First-principles data

GdLuY2RuBr5 [P1] by r2SCAN+U → mean atomic volume 29.6 Å³/atom
HfGe3 [Imma] by r2SCAN → mean atomic volume 19.0 Å³/atom
Mn2Ir [I41/amd] by r2SCAN → mean atomic volume 13.8 Å³/atom
BPTeSe3 [P1] by r2SCAN+rVV10 → mean atomic volume 27.7 Å³/atom
CuSiO [C2] by r2SCAN → mean atomic volume 14.4 Å³/atom
D019 Fe3Ge by r2SCAN → mean atomic volume 12.2 Å³/atom; vs lab value: volume 12.21 Å³/atom (diffraction)
PdRu2O4 [Pmn2_1] by r2SCAN → mean atomic volume 11.3 Å³/atom
LiMgPO4 [Pnma] by r2SCAN → mean atomic volume 10.0 Å³/atom; vs lab value: volume 10.05 Å³/atom (diffraction)
FeSb [Pbcm] by r2SCAN → mean atomic volume 18.5 Å³/atom
Ag2Be2SnS5 [P2_1] by r2SCAN+rVV10 → mean atomic volume 19.4 Å³/atom
TiTa3N6 [P-6m2] by r2SCAN → mean atomic volume 13.9 Å³/atom
Pt4Si [Pmma] by r2SCAN → mean atomic volume 15.4 Å³/atom
Lu3Be2Si3 [Cmcm] by PBEsol → mean atomic volume 16.8 Å³/atom
Cs3Eu2F9 [P-3m1] by r2SCAN+rVV10 → mean atomic volume 21.6 Å³/atom
CoSbF6 [P4/mmm] by r2SCAN+U+rVV10 → mean atomic volume 17.1 Å³/atom
La2TiAu4O2 [Ccce] by r2SCAN → mean atomic volume 20.1 Å³/atom
SrC2 [P-6m2] by PBEsol → mean atomic volume 18.5 Å³/atom; vs lab value: SrC2 (I4/mmm): volume 19.09 Å³/atom (diffraction)
Sc3Fe3Si2B [P-62m] by r2SCAN → mean atomic volume 14.7 Å³/atom
Sr2TiVN4 [P4mm] by r2SCAN → mean atomic volume 14.2 Å³/atom
LiSn2As2 [R3m] by rev-vdW-DF2 → mean atomic volume 25.7 Å³/atom
Hf3BN5 [P2/m] by r2SCAN → mean atomic volume 11.5 Å³/atom
SrBiNbO5 [P-1] by r2SCAN → mean atomic volume 14.1 Å³/atom
Hf6AlP2 [I4/mcm] by r2SCAN+rVV10 → mean atomic volume 18.2 Å³/atom
MnZrO3 [R-3] by r2SCAN+U → mean atomic volume 12.3 Å³/atom
Hg2OS [P1] by r2SCAN+rVV10 → mean atomic volume 20.8 Å³/atom
VFeRuGe [F-43m] by r2SCAN → mean atomic volume 12.9 Å³/atom
ordered HgGe0.5Si0.5As2 [I-4] by r2SCAN+rVV10 → mean atomic volume 24.4 Å³/atom
CaMnAl2O6 [Cmcm] by r2SCAN+U → mean atomic volume 11.4 Å³/atom
La2Pd3Cu2 [Cmcm] by r2SCAN → mean atomic volume 20.2 Å³/atom
CuSi3 [R-3m] by r2SCAN → mean atomic volume 17.8 Å³/atom
ThFe2B2 [Cmmm] by r2SCAN → mean atomic volume 13.2 Å³/atom
Fe3IrCd [P4/mmm] by r2SCAN → mean atomic volume 14.0 Å³/atom